Calculated properties

Calculations on wurtzite BeO (-1.5% (0001) biaxial strain, out-of-plane dimension fixed) with r²SCAN yield a calculated VBM–CBM gap of 8.8 eV. In experiments on unstrained BeO (P63mc), the band gap is 10.59 eV (ground-state structure, not zinc-blende; at Γ).
With PBE+D3(BJ), we obtain for rock-salt CdO (+1.5% (111) biaxial strain, out-of-plane dimension fixed) a calculated VBM–CBM gap of 0.0 eV. Experimentally, unstrained CdO (Fm-3m) has an optical gap of 2.5 eV (direct).
With HSE06@PBE, we obtain for B6P [R-3m] a calculated VBM–CBM gap of 3.3 eV. Experimentally, it has a band gap of 3.3 eV (300 K, indirect).
Calculations on matlockite-type BaFCl [P4/nmm] (at 1.5 GPa) with LAK yield a calculated VBM–CBM gap of 6.0 eV.
With PBEsol+D3, we obtain for rock-salt CaS (uniaxial strain ε = +1% along [001]) a calculated VBM–CBM gap of 2.3 eV. Experimentally, unstrained CaS (Fm-3m) has a band gap of 4.41 eV.
With PBE, we obtain for ZrVB2 [P4/mmm] (on the lattice of ZrVC2) a calculated VBM–CBM gap of 0.0 eV.
Calculations on TaTiC2 [R-3m] with LDA (VWN) yield a calculated VBM–CBM gap of 0.0 eV.
With HSE06@PBE, we obtain for GaAl2AsP2 [P3m1] a calculated VBM–CBM gap of 2.1 eV.
With PBE, we obtain for ordered Mg0.25Cd0.75Te [Cm] a calculated VBM–CBM gap of 1.0 eV.
Calculations on zinc-blende GaAs [F-43m] with PBEsol yield a calculated VBM–CBM gap of 0.4 eV. Experiment gives it a band gap of 1.4 eV (300 K).
Calculations on marcasite-type RuAs2 (ε_biax = -1% in the (001) plane) with PBEsol yield a calculated VBM–CBM gap of 0.4 eV. As measured, unstrained RuAs2 (Pnnm) has an optical gap of 0.8 eV (powder, 295 K, approximate, diffuse reflectance).
With HSE06@PBE, we obtain for ordered In0.5Ga0.5N [R-3m] (ε_biax = -3% in the (0001) plane) a calculated VBM–CBM gap of 1.8 eV. Measurements on In0.5Ga0.5N (alloy, wurtzite, P63mc) find a band gap of 1.75 eV (film, 295 K, optical absorption).
Calculations on MgGeN2 [R3m] with HSE06@PBE yield a calculated VBM–CBM gap of 1.5 eV. In experiments on MgGeN2 (Pna21), the band gap is 4.28 eV (film, optical transmittance).
With PBE0, we obtain for beta-CdIn2Se4 [I-4] a calculated VBM–CBM gap of 2.5 eV. In experiments on it, the band gap is 1.3 eV (β, indirect, absorption edge).
Calculations on ordered Ga0.75Al0.25P [P-43m] with HSE06@PBE yield a calculated VBM–CBM gap of 2.3 eV.
Calculations on wulfenite (PbMoO4) [I41/a] with HSE06@PBE yield a calculated VBM–CBM gap of 3.8 eV.